DFT results

DFT-PBE predicts that substitutional O on the B site in orthorhombic molybdenum boride Mo3B in Cmcm (1 of 6 replaced) has a lattice parameter a of 3.110 Å, a lattice constant b of 9.434 Å, a lattice constant c of 7.300 Å, a mean distance between the dopant and its 8 nearest neighbours of 2.501 Å and a volume change per atom of 0.939 %.
rev-vdW-DF2 predicts that tetragonal ordered Na0.5Li0.5Cl in P4/mmm has a highest zone-center phonon frequency of the computed cell of 224.7 cm-1.
PET-MAD-S 1.6 (machine-learned potential) gives Sc2VN3 in P-3m1 a mean atomic volume of 10.2 Å3/atom.
DFT-PBEsol predicts that a neutral missing In atom in hafnium indium carbide MAX phase (calculated in a cell of 32 atoms) has an electronic DOS in a window of about ±0.4 eV centered on the Fermi energy of 0.382 states/eV per atom.
DFT-PBEsol gives In substituting for Zn in ZnTiO3 in P-1 (1 in 6) a net magnetic moment of the simulation cell (spin only) of 1 Bohr magnetons and a maximum atom-resolved spin moment of 0.173 Bohr magnetons.
In the lab, GaP0.25As0.75 (alloy, F-43m) shows a band gap of 1.72 eV (film, photoluminescence). HSE06@PBE predicts that a (010)-oriented monoclinic ordered GaP0.25As0.75 surface in Cm (film thickness 8.0 Å) has a theoretical band gap Eg of 1.74 eV.
DFT-PBEsol predicts that trigonal cobalt aluminum silicide Co2AlSi2 in P-3m1 has a lattice parameter a of 3.895 Å, a lattice constant c of 4.583 Å, a theoretical density of 5.543 g/cm3, an average nearest-neighbor distance of 2.272 Å and a min. internuclear distance of 2.248 Å.
revPBE predicts that a neutral missing La atom in hexagonal lanthanum rhodium boride LaRh3B2 in P6/mmm (calculated in a cell of 36 atoms) has an electronic DOS in a window of about ±0.4 eV centered on the Fermi energy of 0.409 states/eV per atom.